Q: What does r²SCAN+rVV10 give for AlBiCl4S (No. 82)?
A: The formation energy is -1.41 eV/atom.

Task: estimate the r²SCAN+rVV10 result for H4Li2Pd (No. 142).
Answer: density 3.26 g/cm³ and cohesive energy 2.78 eV/atom

Task: estimate the r2SCAN result for Li2PtSi (F-43m).
Answer: density 7.78 g/cm³, energy above competing phases -7 meV/atom, cohesive energy 4.08 eV/atom and states at Fermi level 0.32 per eV per atom

Task: estimate the HSE06 result for F4NaSc (No. 9).
Answer: computed least direct gap 8.49 eV

Q: What does a calculation of effective masses (r²SCAN on HSE06+D3's structure, without spin-orbit coupling) give for AsCdNa (No. 62)?
A: The mean hole mass is 0.53 mₑ, the density-of-states mass of the electrons is 0.04 mₑ, the electron mass in the lightest direction is 0.04 mₑ, the electron mass in the heaviest direction is 0.05 mₑ, the electrons' distance to the next band at their edge is 0.45 eV and the density-of-states mass of the holes is 0.82 mₑ.

Task: estimate the r²SCAN+D4 result for Br2O (No. 141).
Answer: volume 24.0 Å³/atom

Q: What does r²SCAN+rVV10 give for Li2SnGeS4 (Fmm2)?
A: The formation energy is -0.87 eV/atom.

Q: What does PBEsol, harmonic give for Al2Li4Ti (No. 139)?
A: The lowest optical phonon at Γ (negative if imaginary) by PBEsol is 113 cm⁻¹, the highest phonon at Γ without the LO shift by PBEsol is 371 cm⁻¹, the lowest phonon among the waves that double the cell (negative if imaginary) by PBEsol is 27 cm⁻¹, the most imaginary phonon (negative, or 0 if there is none) by PBEsol is 0 cm⁻¹, the top of the phonon spectrum by PBEsol is 406 cm⁻¹ and the mean phonon frequency by PBEsol is 253 cm⁻¹.

Task: estimate the r2SCAN result for AsCaN (No. 62).
Answer: volume 16.0 Å³/atom

Q: What does r2SCAN give for BaIr2Si (No. 99)?
A: The formation energy is -0.28 eV/atom.

Q: What does anisotropic Eliashberg theory in PBEsol give for CaAg (Cmcm)?
A: The superconducting temperature by anisotropic Eliashberg theory is 0.0 K.

Q: What does r2SCAN give for Bi2CdCl2Se3 (No. 12)?
A: The magnetic moment is 0.00 μB/atom.

Task: estimate the r²SCAN, for the best-conducting or the mean polarisation result for Li2Pt2Sn (No. 156) (remark: above a zero of ε1 at 0.93 eV that is too damped to count).
Answer: energy of the lowest plasmon for the best-conducting or the mean polarisation 12.06 eV

Q: What does r2SCAN give for CaGeO3 wollastonite (P-1)?
A: The electronic permittivity by r2SCAN is 2.95.

Task: estimate the r2SCAN result for InNbO4 (No. 13) (remark: without LO-TO splitting).
Answer: highest zone-center phonon 807 cm-1
As measured, InNbO4 (P2/c) has a highest zone-centre phonon of 817 cm⁻¹ (powder, Raman spectroscopy).

Task: estimate the isotropic Eliashberg theory in PBEsol result for Na2Ra (No. 194).
Answer: superconducting temperature by isotropic Eliashberg theory 0.0 K